DFT results

We ran SevenNet-l3i5 (machine-learned potential) on Cr₆AlP (space group Pm3̄) (remark: without LO-TO splitting) and found that its highest phonon wavenumber at q = 0 (without LO–TO splitting) is 414 cm^-1.
When Ti3Al (space group P63/mmc) (-0.5% biaxial strain in the (11-20) plane) is calculated with MACE-MPA-0+D3(BJ) (machine-learned potential), the average volume per atom is 16 A^3/atom. Measurements on unstrained Ti3Al (P63/mmc) find a volume of 16.72 Å³/atom (300 K, diffraction).
We ran DFT (PBEsol) on triiron nitride (Fe₃N) (space group P6₃22) and found that its average volume per atom is 10 A^3/atom. Experimentally, Fe3N (P6322) has a volume of 10.58 Å³/atom (diffraction).
We ran rVV10 on CuNCO (space group Cmcm) and found that its average volume per atom is 14 A^3/atom.
When Y₃Lu₃Ta₂O₁₄ (space group C2) is calculated with r2SCAN+rVV10 (remark: doubtful: it includes the strain energy of another functional's geometry), the E_f is -3.8 eV/atom.
When AgMgPS2O2 (space group C2) is calculated with WC, the reciprocal of the direction-averaged inverse hole effective mass is 1.426 mₑ.
When CrPt₂Ni (space group I4̄m2) is calculated with DFT (r2SCAN) (remark: doubtful), the average volume per atom is 14 A^3/atom.
When YPb₂ (space group I4₁/amd) is calculated with r2SCAN+SOC, the E_f is -0.3 eV/atom. Measurements on YPb2 (phase not stated) find a formation enthalpy of -111.7 kJ/mol (direct isoperibol calorimetry).
When HfGe₃O₈ (space group P1̄) (ordered P1̄ structure with 46% unlike-atom pairs) is calculated with PET-MAD-S 1.6+D3(BJ) (machine-learned potential), the average volume per atom is 10 A^3/atom.
We ran DFT (r2SCAN) on In₄GaN₄As (space group I4̄m2) and found that its lattice parameter along the a axis is 3.603 angstrom, its length of lattice vector c is 25.82 angstrom, its density ρ is 6.539 g/cm3 and its average nearest-neighbour interatomic distance is 2.173 angstrom.
When YNi₄Ga₂Al (space group R3̄m) is calculated with hybrid DFT (HSE06), the average volume per atom is 14 A^3/atom.
We ran DFT (r2SCAN) on Zr3Au2In (space group P4/mmm) (+1% uniaxial strain along [001]) and found that its average Poisson strain is -0.462 %.
When Pb₄Bi₄Se₅Te₅ (space group Pm) ((001) biaxial strain, ε_∥ = +2.4%, ε_⊥ = 0) is calculated with r2SCAN+rVV10, the strain energy is 10.55 meV/atom and the average in-plane stress (σ_xx + σ_yy)/2 (tensile > 0) is 2.129 GPa.
We ran DFT-LDA on Tl₃AsS₃ (space group R3m) (-0.8% biaxial strain parallel to (0001)) and found that its strain energy is 0.494 meV/atom and its average in-plane stress (σ_xx + σ_yy)/2 (tensile > 0) is -0.393 GPa.
We ran rVV10 on carbon dioxide (CO₂) (space group Pbcn) (-2.25% biaxial strain parallel to (100)) and found that its softest optical mode frequency at q = 0 (negative if unstable) is -26.24 cm^-1.
We ran DFT (PBEsol) on KLuTe₂ (space group P6₃/mmc) and found that its softest optical mode frequency at q = 0 (negative if unstable) is 25.71 cm^-1, its orientationally averaged electronic relative permittivity ε_r,∞ is 7.032, its long-wavelength refractive index n_∞ averaged over polarisation directions is 2.652 and its n_e − n_o is -0.464.
We ran hybrid DFT (HSE06) on C54-titanium disilicide (+1.5% [100]/[001] shear strain) and found that its calculated band gap E_g is 0.0 eV. Measurements on unstrained TiSi2 (Fddd) find a band gap of 0 eV (a metal, no gap).
When PbHg₂STe₂ (space group Imm2) is calculated with revM11, the calculated band gap E_g is 5.1 eV.
When NbS2 (space group R-3m) (+3% uniaxial strain along [1-100]) is calculated with OFR2, the electronic density of states near the Fermi level (within about 0.2 eV) is 0.649 states/eV per atom and the ⟨v_F⟩ is 4.151 10⁵ m/s.
We ran r2SCAN+D3(BJ) on silicon tetrabromide (SiBr₄) (space group C2/c) (under 8 GPa) and found that its average volume per atom is 24 A^3/atom. As measured, SiBr4 (P21/c) at ambient pressure has a volume of 33.91 Å³/atom (147 K, diffraction).
We ran PET-OMAD-S (machine-learned potential) on Pd₈Sn₃ (space group C2/m) (+4.5% strain along [100], no Poisson relaxation) and found that its strain energy is 18.88 meV/atom and its stress along the uniaxial loading direction (positive for tension) is 7.832 GPa.
We ran DFT (r2SCAN) on CsTaF₃ (space group P6₃/mmc) (remark: doubtful: differences from other cells or methods may come from unequal k-meshes, smearings or other settings) and found that its electronic density of states near the Fermi level (within about 0.2 eV) is 0.039 states/eV per atom.
When Cu2ZnSiS4 (space group Ama2) is calculated with DFT (PBEsol), the average volume per atom is 18 A^3/atom. When Cu2ZnSiS4 (Pmn21) is measured, the volume is 18.26 Å³/atom (296 K, diffraction).
When Co₂Mn₃ (space group C2/m) is calculated with AM05 (remark: not the ground state), the magnetic moment per atom is 0.0 μB per atom.
When Mg₃LaHf₂ (space group P4/mmm) is calculated with DFT (PBEsol), the average volume per atom is 23 A^3/atom.
We ran MACE-MPA-0 (machine-learned potential) on MnZnB (space group Cmmm) and found that its softest optical mode frequency at q = 0 (negative if unstable) is 40.58 cm^-1.
We ran PET-OMat-S (machine-learned potential) on LiNbFeSn (space group F4̄3m) and found that its K_0 is 139 GPa.
We ran DFT (r2SCAN) on V₂InN (space group R3m) and found that its average volume per atom is 13 A^3/atom.
We ran MS1 on MoRuIrO6 (space group P3m1) and found that its magnetic moment per atom is 0.2 μB per atom.
We ran DFT (r2SCAN) on Mg₂CuAlS₄ (space group I4̄2m) and found that its G_Hill is 26.75 GPa, its modulus of elasticity (Hill average) is 71.37 GPa, its elastic tensor component C11 is 91.24 GPa, its elastic tensor component C12 is 60.39 GPa and its elastic tensor component C13 is 60.97 GPa.
When HfZrSi4C6 (space group Cm) is calculated with DFT (PBEsol), the m_e* is 0.31 mₑ.
When MoCu₂B₄ (space group Immm) is calculated with DFT (r2SCAN), the electronic density of states near the Fermi level (within about 0.2 eV) is 0.540 states/eV per atom.